First-principles data

TiNbCN in P-6m2 was studied in DFT-PBEsol, where its N(E) within ~0.4 eV of E_F equals 0.485 states/eV per atom, its G_Hill equals 86.65 GPa, its polycrystalline Young's modulus (Hill) equals 232.4 GPa, its second-order elastic constant C11 equals 318.2 GPa, its second-order elastic constant C12 equals 257.2 GPa and its second-order elastic constant C13 equals 107.1 GPa. In the lab, TiNbCN (alloy, Fm-3m) shows a Young's modulus of 460 GPa (sound velocity).
Within DFT-r2SCAN, gallium substituting for silicon (next to 2 C) in orthorhombic Si3CGe2 in Imm2 (under +1.6% of biaxial strain in the (001) plane (on the ordered crystal's own axes), 16.7% Ga) is found to have a N(E) within ~0.4 eV of E_F of 0.189 states/eV per atom.
Nb2CN in P-3m1 was studied in DFT-PBEsol, where its N(E) within ~0.4 eV of E_F equals 0.405 states/eV per atom.
Chlorine substituting for selenium in hexagonal MoNbS2Se2 in P-6m2 (25% Cl) was studied in DFT-r2SCAN, where its N(E) within ~0.4 eV of E_F equals 0.594 states/eV per atom.
Within DFT-PBE, trigonal FePd2Co3Ni3 in P31m is found to have a N(E) within ~0.4 eV of E_F of 1.060 states/eV per atom, a spin polarization around the Fermi energy of -63.62 % and a highest spin moment of any atom of 2.793 μB.
Within DFT-PBEsol, YbBiSb in Amm2 (remark: doubtful) is found to have a N(E) within ~0.4 eV of E_F of 0.360 states/eV per atom.
Within DFT-PBE, tetragonal AgAu in P4/mmm is found to have a N(E) within ~0.4 eV of E_F of 0.270 states/eV per atom, a G_Hill of 29.90 GPa and a polycrystalline Young's modulus (Hill) of 82.83 GPa.
Within vdW-DF-cx, thallium substituting for tin in trigonal SnGe5Si2 in P3m1 (1 in 4) is found to have a N(E) within ~0.4 eV of E_F of 0.096 states/eV per atom.
Within DFT (LDA), cubic manganese disulfide (MnS2) in Pa-3 (remark: doubtful: the average over energy may be far from the value at the Fermi level itself, and can even change the other way) is found to have a N(E) within ~0.4 eV of E_F of 0.697 states/eV per atom.
Within DFT-PBE, a neutral vacancy on the nickel sublattice in tetragonal Fe4Co3Ni in I4/mmm (32-atom cell) is found to have a N(E) within ~0.4 eV of E_F of 0.831 states/eV per atom, a spin polarization around the Fermi energy of -63.19 %, a total magnetization of the cell of 67.76 μB and a highest spin moment of any atom of 2.828 μB.
Within r2SCAN+rVV10, NbWSe4 in Pmmn (remark: doubtful) is found to have a N(E) within ~0.4 eV of E_F of 0.428 states/eV per atom.
Within DFT-PBEsol, a neutral vacancy on the aluminum sublattice in cubic cerium dialuminide (CeAl2) in Fd-3m (24-atom cell) is found to have a N(E) within ~0.4 eV of E_F of 1.920 states/eV per atom, a spin polarization around the Fermi energy of 44.58 %, a total magnetization of the cell of 6.546 μB and a highest spin moment of any atom of 0.682 μB.
The (10-10) surface of hexagonal tungsten mononitride (WN) in P63mc (9.9 Å film) was studied in DFT-PBE, where its N(E) within ~0.4 eV of E_F equals 0.589 states/eV per atom.
Within RPBE+D3, nitrogen substituting for oxygen (site 2 of 4) in orthorhombic CdSn5O6 in Pmm2 (8.33% N) is found to have a N(E) within ~0.4 eV of E_F of 0.112 states/eV per atom.
Within DFT-PBEsol, N substituting for O (site 2 of 4) in Ba2LaCu3O7 in Pmmm (14.3% N) is found to have a N(E) within ~0.4 eV of E_F of 0.421 states/eV per atom.
Within SCAN, a neutral vacancy on the gold sublattice (next to 9 Au and 3 Sn) in zeta′-Au5Sn (24-atom cell) (remark: doubtful) is found to have a N(E) within ~0.4 eV of E_F of 0.303 states/eV per atom.
Within DFT (LDA), a neutral Sn vacancy in MgSnSb2 in R3m (28-atom cell) is found to have a N(E) within ~0.4 eV of E_F of 0.255 states/eV per atom.
Within SCAN, S substituting for As in InGaNAs in P3m1 (25% S) is found to have a N(E) within ~0.4 eV of E_F of 0.215 states/eV per atom.
A neutral interstitial oxygen atom in ε-dititanium nitride (24-atom cell) was studied in DFT-PBEsol, where its N(E) within ~0.4 eV of E_F equals 0.476 states/eV per atom.
Within DFT-r2SCAN, Mo substituting for W (next to 1 Ge and 9 Si) in W3GeSi5 in Fmm2 (1 in 9) is found to have a N(E) within ~0.4 eV of E_F of 0.112 states/eV per atom.
rhombohedral TaNbC2 in R-3m was studied in DFT-PBE, where its N(E) within ~0.4 eV of E_F equals 0.336 states/eV per atom.
Within rev-vdW-DF2, phosphorus substituting for selenium in trigonal Pt2S2SeTe in P3m1 (1 in 4) is found to have a N(E) within ~0.4 eV of E_F of 0.244 states/eV per atom.
hexagonal close-packed aluminum was studied in r2SCAN+rVV10, where its N(E) within ~0.4 eV of E_F equals 0.383 states/eV per atom.
Within DFT-PBE, arsenic substituting for selenium (site 1 of 2) in hexagonal NbSeTe in P-6m2 (1 in 12) (remark: doubtful) is found to have a N(E) within ~0.4 eV of E_F of 0.814 states/eV per atom.
monoclinic HfZr2TiSi4 in Pm was studied in DFT-PBEsol, where its N(E) within ~0.4 eV of E_F equals 0.348 states/eV per atom.
orthorhombic WTiSi2 in Imm2 was studied in DFT-PBE, where its N(E) within ~0.4 eV of E_F equals 0.439 states/eV per atom.
O substituting for N (next to 2 Nb and 4 Ta) in Ta2NbN3 in Amm2 (1 in 15) was studied in DFT-r2SCAN, where its N(E) within ~0.4 eV of E_F equals 0.091 states/eV per atom.
tetragonal diplatinum silicide was studied in revTPSS, where its N(E) within ~0.4 eV of E_F equals 0.265 states/eV per atom.
Indium substituting for germanium in trigonal GeSi3C3Sn in P3m1 (1 in 4) was studied in PBE+D3(BJ), where its N(E) within ~0.4 eV of E_F equals 0.202 states/eV per atom.
Selenium substituting for sulfur in zirconium carbosulfide MAX phase in P63/mmc (1 in 8) was studied in DFT-r2SCAN, where its N(E) within ~0.4 eV of E_F equals 0.222 states/eV per atom.
Within DFT-PBE, Mn substituting for Al in B2 AlRh in Pm-3m (1 in 16) is found to have a N(E) within ~0.4 eV of E_F of 0.273 states/eV per atom, a spin polarization around the Fermi energy of 4.78 %, a total magnetization of the cell of 4.59 μB and a highest spin moment of any atom of 3.738 μB.
Phosphorus substituting for silicon (next to 1 C) in cubic Si7C in P-43m (1 in 28) was studied in DFT-PBE, where its N(E) within ~0.4 eV of E_F equals 0.119 states/eV per atom.